[PBEsol+D3(BJ)-ATM] GaSbSe3 (Pnma): effective mass of electrons = 0.33 m0
[PET-OMat-S+D3(BJ) (machine-learned potential)] O5SnW (I4mm): frequency of the lowest Γ-point optical mode (negative values denote imaginary frequencies) = -154.8 cm⁻¹
[DFT-PBEsol] InN4Sc3 (R-3m): mean atomic volume = 11.5 Å³/atom
[DFT-PBE] GaIn2N4Sc (P3m1), under 7.5 GPa pressure (remark: without LO-TO splitting): highest-frequency Γ mode without LO–TO splitting = 686 cm⁻¹
[PET-OMat-S (machine-learned potential)] MnNa6O4 (P6_3mc) (remark: without LO-TO splitting): highest-frequency Γ mode without LO–TO splitting = 498 cm⁻¹
[DFT-PBEsol] As3Ga3H2, free-standing 2D crystal (remark: doubtful): valence band maximum below the vacuum level = 3.66 eV
[RPBE] AlGaInSb3 (Cm), starting from monoclinic Cm structure 1 (remark: doubtful: it includes the strain energy of another functional's geometry): enthalpy of formation = -0.16 eV/atom
[DFT-PBEsol] CsBaI3 (Pnma), -1.5% uniaxial strain along [001]: mean atomic volume = 47.8 Å³/atom
[DFT-PBE] B1 LaP, -1.2% biaxial strain parallel to (001): frequency of the lowest Γ-point optical mode (negative values denote imaginary frequencies) = 142.4 cm⁻¹
[DFT-PBEsol] α-Cr: D(E) averaged from about 0.2 eV below to about 0.2 eV above E_F = 0.688 states/eV per atom, average band velocity magnitude at E_F = 5.404 10⁵ m/s, Hill shear modulus = 133.2 GPa, VRH-averaged elastic modulus E = 345.6 GPa, C11 = 540.6 GPa, C12 = 156.9 GPa; vs experimental value: shear modulus = 115 GPa (handbook value), Young's modulus = 290 GPa (bcc, 293 K), C11 = 348.4 GPa (bcc, 300 K), C12 = 67.8 GPa (single crystal, 300 K)
[DFT-PBEsol] NiAs-type BiNi, ε = +2% along [0001], all other strain components zero: D(E) averaged from about 0.2 eV below to about 0.2 eV above E_F = 0.649 states/eV per atom, average band velocity magnitude at E_F = 6.205 10⁵ m/s, energy difference ΔE with respect to the unstrained lattice = 3.478 meV per atom, uniaxial stress σ (positive in tension) = 2.854 GPa
[DFT-r2SCAN] Ba3CrO6Sr (C2/c): magnetic moment per atom = 0.18 Bohr magnetons per atom
[SevenNet-l3i5 (machine-learned potential)] MoPd6Zr (Pmm2) (remark: without LO-TO splitting): highest-frequency Γ mode without LO–TO splitting = 195 cm⁻¹
[DFT-PBEsol] Sr3Ca3Au2ZnHg (Amm2): mean atomic volume = 30.0 Å³/atom
[MACE-MPA-0 (machine-learned potential)] Ba3O9PbTa2 (P-3m1): mean atomic volume = 16.5 Å³/atom
[DFT (LDA)] Na2CdSnSe4 (C2/m), -0.75% biaxial strain in the (010) plane (remark: doubtful: the gap is so narrow that the bands may be crossed or inverted): calculated smallest direct gap = 0.276 eV
[PET-OMAD-S+D3(BJ) (machine-learned potential)] WS2 (P63/mmc): mean atomic volume = 16.5 Å³/atom; vs experimental value: volume = 17.68 Å³/atom (diffraction)
[PET-OMat-S (machine-learned potential)] TaAsSi (P3212): mean atomic volume = 15.8 Å³/atom; vs experimental value: TaAsSi (P4/nmm): volume = 16.03 Å³/atom (diffraction)
[DFT-PBEsol] B1 NZr, under 2 GPa pressure: calculated VBM–CBM gap = 0.00 eV; vs experimental value: NZr (NaCl type, Fm-3m) at ambient pressure: band gap = 0 eV (a metal, no gap)
[PBEsol+U] ClLiNiO6 (P312): mean atomic volume = 9.5 Å³/atom
[DFT-PBEsol] CrNbS4 (Cmmm): mean atomic volume = 18.3 Å³/atom
[DFT-PBE] CNbSiTi (P4/mmm), under 3 GPa pressure: volume strain ε_V = -1.612 %
[MACE-MPA-0 (machine-learned potential)] GeV2C2Sn (P3m1): mean atomic volume = 15.2 Å³/atom
[PET-OMAD-S (machine-learned potential)] Cd4SSe3 (Pmmm): enthalpy of formation = -0.48 eV/atom